Computed values

Calculations on BaTiSe<sub>3</sub> (barium titanium selenide) in P3m1 with r²SCAN yield a volume of 27 Å³ per atom.
Calculations on AgLi2LaBi2 in P-3m1 with MACE-MPA-0 (machine-learned potential) yield a volume of 24 Å³ per atom.
Calculations on FePO<sub>4</sub> (iron phosphate) in I4<sub>1</sub>/a (at a pressure of 6 GPa) with SevenNet-l3i5 (machine-learned potential) yield a volume of 9 Å³ per atom. In experiments on FePO4 (P3121) at ambient pressure, the volume is 13.62 Å³/atom (173 K, diffraction).
With r2SCAN+D3(BJ), we obtain for VSn<sub>2</sub>S<sub>4</sub>Se<sub>2</sub> in Cm (ferromagnetic (010) planes stacked antiferromagnetically) a volume of 23 Å³ per atom.
Calculations on C<sub>12</sub>H<sub>16</sub>CdN<sub>2</sub>O<sub>8</sub> in C2/m with r2SCAN+D3(BJ) yield a volume of 9 Å³ per atom. Measurements on it find a volume of 9.86 Å³/atom (293 K, diffraction).
Calculations on Cu2CdHfSe4 in Fmm2 with SevenNet-0 (machine-learned potential) yield a volume of 25 Å³ per atom.
With GGA-PBEsol, we obtain for Li<sub>2</sub>GeTe<sub>3</sub> in Cm (chemically ordered, Imm2) a volume of 30 Å³ per atom.
With PET-MAD-S 1.6+D3(BJ) (machine-learned potential), we obtain for RaSrSTe in R3m a volume of 36 Å³ per atom.
With BLYP, we obtain for LaAuCu<sub>2</sub> in R3m a volume of 22 Å³ per atom.
Calculations on TiNb<sub>5</sub>Al<sub>2</sub> in P-4m2 with GGA-PBEsol yield a volume of 17 Å³ per atom.
With PET-OMAD-S (machine-learned potential), we obtain for SnGe<sub>4</sub> in R-3m a volume of 25 Å³ per atom.
Calculations on C<sub>7</sub>H<sub>12</sub>Cl<sub>6</sub>N<sub>6</sub>O<sub>6</sub> in C2 (at a pressure of 2 GPa) with HSE06+D3(BJ) yield a volume of 11 Å³ per atom. When C7H12Cl6N6O6 (C2) at ambient pressure is measured, the volume is 12.30 Å³/atom (295 K, diffraction).
Calculations on Fe<sub>2</sub>Rh<sub>5</sub>Pt in I4/mmm (biaxially strained by -1.5% in the (001) plane) with r²SCAN yield a volume of 14 Å³ per atom.
Calculations on PtPd<sub>2</sub>Zn<sub>6</sub> in C2/m with GGA-PBEsol yield a volume of 14 Å³ per atom.
Calculations on FeCo<sub>3</sub>Pd<sub>3</sub> in Imm2 (at a pressure of 4 GPa) with r²SCAN (remark: doubtful: it relaxed to a cell whose proportions differ from the given one's by over 8%) yield a volume of 13 Å³ per atom.
With PBEsol+D3(BJ), we obtain for Ga<sub>3</sub>AlSe<sub>3</sub>S in P3m1 (at a pressure of 4.5 GPa) a volume of 21 Å³ per atom.
With GGA-PBEsol, we obtain for Au5Sn in R32 (-3% biaxial strain in the (11-20) plane) a volume of 18 Å³ per atom. In experiments on unstrained Au5Sn (R32), the volume is 17.88 Å³/atom (diffraction).
With rVV10, we obtain for CH<sub>4</sub>N<sub>2</sub>Se in Pmc2<sub>1</sub> (at a pressure of 1 GPa) a volume of 11 Å³ per atom.
Calculations on Sc<sub>3</sub>IrGaAl<sub>2</sub>SnGe in Ima2 with PET-OMat-S (machine-learned potential) yield a volume of 19 Å³ per atom.
Calculations on VNbSe<sub>2</sub>Te<sub>2</sub> in P-6m2 with rev-vdW-DF2 yield a volume of 23 Å³ per atom.
Calculations on InAl3Sb2As2 in R3m (-2.25% biaxial strain in the (0001) plane) with MACE-MPA-0 (machine-learned potential) yield a volume of 27 Å³ per atom.
With GGA-PBEsol, we obtain for Hf<sub>2</sub>In<sub>2</sub>C in R-3m (biaxially strained by +3% in the (0001) plane) a volume of 20 Å³ per atom.
With MACE-MPA-0 (machine-learned potential), we obtain for Sc<sub>5</sub>SbBi<sub>4</sub> in I4/m a volume of 27 Å³ per atom.
With HSE, we obtain for RhPtAgAl in F-43m (at a pressure of 15 GPa) a volume of 14 Å³ per atom.
Calculations on Ga<sub>2</sub>Al<sub>2</sub>P<sub>3</sub>Sb in Cm with MACE-MPA-0+D3(BJ) (machine-learned potential) yield a volume of 22 Å³ per atom.
With EAM (force field), we obtain for CuAg<sub>7</sub> in Fm-3m a volume of 16 Å³ per atom.
With SevenNet-l3i5 (machine-learned potential), we obtain for Hf3ZrC2 in Pm (+1% uniaxial strain along [010]) a volume of 17 Å³ per atom.
With MACE-MPA-0 (machine-learned potential), we obtain for Zr2RuGe2 in P4/mbm (-1% uniaxial strain along [110]) (remark: doubtful: it relaxed to a cell whose proportions differ from the given one's by over 8%) a volume of 17 Å³ per atom.
With optB88-vdW, we obtain for Ir<sub>2</sub>NiSn in P4/mmm a volume of 15 Å³ per atom.
Calculations on ScNi<sub>3</sub>B<sub>2</sub> in P6/mmm with GGA-PBEsol yield a volume of 10 Å³ per atom.
With HSE, we obtain for Mg<sub>3</sub>Hg<sub>3</sub>Se<sub>4</sub>Te<sub>2</sub> in P3m1 (at a pressure of 3 GPa) a volume of 28 Å³ per atom.
With GGA-PBEsol, we obtain for ThCr2Ge2 in I4/mmm (at 7.5 GPa) a volume of 17 Å³ per atom.